Computed values

Formula	Space group	Case	Functional	Remark	Result	measured
SnSSe	P2/m, monoclinic	+3% uniaxial strain along [001]	PBE+D3(BJ)	doubtful	static permittivity 19.6	-
SrGe2	P-3m1	-	TPSS	doubtful: it includes the strain energy of another functional's geometry	energy of formation -0.55 eV per atom	-
ordered Zr0.5Ti0.5Cu	P4mm, tetragonal	-	r2SCAN	doubtful: it includes the strain energy of another functional's geometry	energy of formation -0.09 eV per atom	-
ordered CuCl0.5I0.5	R-3m, rhombohedral	-	PET-OMat-S (machine-learned potential)	-	lowest optical phonon at the zone centre (negative if imaginary) -91.68 cm⁻¹	-
Pb6S5Se	C2/m, monoclinic	+3% biaxial strain in the (001) plane	revPBE	-	calculated band gap 0.27 eV	-
CdZn2Se3	P3m1, trigonal	-	GW (G0W0@PBE)	-	calculated smallest direct gap 1.668 eV	-
WC-type HfN	-	-	optB88-vdW	doubtful: it includes the strain energy of another functional's geometry	energy of formation -1.58 eV per atom	HfN (NaCl type, Fm-3m): formation enthalpy -369.4 kJ/mol
Zn5Se3Te2	Imm2	+2% uniaxial strain along [001]	r2SCAN	-	volume 25.1 Å³ per atom	-
rhombohedral Sb	-	-1% biaxial strain in the (0001) plane	PBE	-	strain normal to the (0001) plane 1.279 %	-
ordered Mg0.5Zn0.5O	R-3m, rhombohedral	-	LDA	-	energy of formation -2.20 eV per atom	-
ordered InTe0.6S0.4	I4/mmm, tetragonal	-3% uniaxial strain along [100]	PBEsol	-	density of states within about 0.2 eV of the Fermi level 0.398 states/eV per atom; energy relative to the unstrained cell 3.024 meV/atom; uniaxial stress, positive in tension -1.253 GPa	-
InGaS2	P-6m2	-	PBE+D3(BJ)	without LO-TO splitting	top optical phonon 343 cm⁻¹	-
Mg2HfTiO6	Fm-3m, cubic	-	PBEsol	-	mean electron mass 0.27 electron masses	-
ordered In0.625Sc0.375N	P-42m, tetragonal	-	LDA	doubtful: it includes the strain energy of another functional's geometry	energy relative to the Cmm2 order 2.175 meV/atom	-
Ni2MnIn	Fm-3m	-	PBE	-	net moment 1.07 μB per atom	saturation moment per atom 1.1 μB
InGaN2	P3m1	-	r2SCAN	-	calculated band gap 0.66 eV	In0.5Ga0.5N (alloy, wurtzite, P63mc): band gap 1.75 eV (film, 295 K, optical absorption)